crystal, symmetry, case, theory, remark, result, measured
tetragonal PbSb2Te4, I-4m2, -, DFT (PBEsol), -, V/N 33 Å^3/atom, -
orthorhombic ZnMnH4, Cmmm, -, DFT (PBE), -, formation enthalpy 0.2 eV per atom, -
SbInNi2O6, R3, +3% biaxial strain in the (0001) plane, SCAN, -, net magnetization 0.0 μ_B/atom, -
rhombohedral PbSn2Si, R3m, -, SevenNet-l3i5 (machine-learned potential), -, V/N 34 Å^3/atom, -
rhombohedral GaInO3, R32, -, DFT (PBEsol), doubtful: it includes the strain energy of another functional's geometry, formation enthalpy -1.7 eV per atom, -
CuGeO2, Cmc21, -, SevenNet-l3i5 (machine-learned potential), -, lowest zone-center optical phonon frequency (negative if imaginary) 43.24 cm^-1, -
hexagonal ZnGeN2, P-6m2, -, PET-MAD-S 1.6 (machine-learned potential), doubtful: it includes the strain energy of another functional's geometry, formation enthalpy 0.6 eV per atom, -
BeGa2P2S, P-6m2, -, DFT (r2SCAN), -, formation enthalpy -0.1 eV per atom, -
monoclinic CoAs3O9, Cc, -, DFT (r2SCAN), -, largest local magnetic moment (spin contribution) 3.090 μB, -
tetragonal CuAgCeGe2, I-4m2, "biaxial ε∥ = -0.5%, (001) plane", DFT (PBEsol), -, largest local magnetic moment (spin contribution) 0.718 μB, -
monoclinic Al3B5N8, Pm, P = 1 GPa, PBE+D3(BJ), -, V/N 9 Å^3/atom, -
triclinic Bi4Co3O6F6, P1, -, PBE+U, -, lattice parameter along the a axis 7.165 Å; cell parameter along the b axis 7.168 Å; unit-cell parameter c 7.169 Å, -
Zn2SSe, P3m1, "+1% biaxial strain in the (0001) plane, other dimensions held", DFT (PBE), -, "lowest zone-center optical phonon frequency (negative if imaginary) 61.60 cm^-1; orientationally averaged electronic relative permittivity εr,∞ 6.537; static refractive index n(0) averaged over directions 2.557", -
Cs2Se, Pnma, started as P21/c, SevenNet-0 (machine-learned potential), -, formation enthalpy -1.1 eV per atom, -
tetragonal Ti3SrBa2O9, P4/mmm, uniaxial strain ε = -4.5% along [100], DFT (PBE), -, reciprocal of the direction-averaged inverse hole effective mass 1.149 m_e, -
rhombohedral Zn3GeO4, R3m, "biaxial ε∥ = +0.5%, (0001) plane", rev-vdW-DF2, -, strain perpendicular to the (0001) plane -0.410 %, -
orthorhombic Zr3GeO8, Immm, -, rigid-ion Morse (force field), without LO-TO splitting, highest Γ-point phonon frequency 1000 cm^-1, -
cubic TiBaO3, Pm-3m, "biaxial ε∥ = +1.2%, (001) plane", PET-OMat-S (machine-learned potential), -, strain energy per atom 3.416 meV per atom; avg. in-plane stress (+ = tension) 3.400 GPa, -
cubic LiZr, Pm-3m, -, MACE-MPA-0 (machine-learned potential), -, modulus of rigidity (Hill average) 28.23 GPa; Young's modulus (Voigt–Reuss–Hill average) 71.10 GPa; C11 68.15 GPa; C12 39.82 GPa; C44 44.66 GPa; νH 0.260, -
PbSe, -, 2D sheet, DFT (LDA), doubtful, electron affinity (EA) 4.2 eV, -
orthorhombic W2HfTaN4, Pmm2, "Pmm2 ordering, 22% unlike pairs", DFT (r2SCAN), -, V/N 11 Å^3/atom, -
In4TeSe2S, P3m1, -, PET-OMat-S+D3(BJ) (machine-learned potential), -, formation enthalpy -0.4 eV per atom, -
orthorhombic BaK2Si4, Ima2, "biaxial ε∥ = -0.75%, (001) plane", CHGNet 0.3.0 (machine-learned potential), doubtful: it relaxed to a cell whose proportions differ from the given one's by over 8%, V/N 30 Å^3/atom, -
NiSi2, Fm-3m, -1.5% biaxial strain in the (001) plane, DFT (LDA), -, V/N 13 Å^3/atom, unstrained NiSi2 (Fm-3m): volume 13.17 Å³/atom (diffraction)
Ru2PtNi, P3m1, -1.5% biaxial strain in the (0001) plane, optB88-vdW, "doubtful: the average over energy may be far from the value at the Fermi level itself, and can even change the other way", DOS within ~0.2 eV of EF 1.362 states/eV per atom, -
Ga3PAs2, Imm2, -, PET-OMAD-S (machine-learned potential), -, V/N 22 Å^3/atom, -
orthorhombic SnGe, Fmmm, -, RPBE, -, calculated energy band gap 0.0 eV, -
CSi3, P-4m2, at 3 GPa, GFN1-xTB (tight binding), -, lowest zone-center optical phonon frequency (negative if imaginary) 175.5 cm^-1, -
trigonal MoWS2Se2, P3m1, "biaxial ε∥ = +0.75%, (0001) plane", PBE+D3(BJ), -, reciprocal of the direction-averaged inverse hole effective mass 0.765 m_e; strain energy per atom 1.481 meV per atom; avg. in-plane stress (+ = tension) 1.882 GPa, -
orthorhombic Cd2SSe, Amm2, -, rev-vdW-DF2, -, formation enthalpy -0.4 eV per atom, -
cubic SrTiO3, Pm-3m, at 20 GPa, rSCAN, doubtful, reciprocal of the direction-averaged inverse hole effective mass 1.077 m_e, -
wurtzite SiGe, P63mc, -1% uniaxial strain along [1-100], DFT (PBE), -, strain energy per atom 1.009 meV per atom; stress along the uniaxial loading direction (positive for tension) -1.478 GPa, -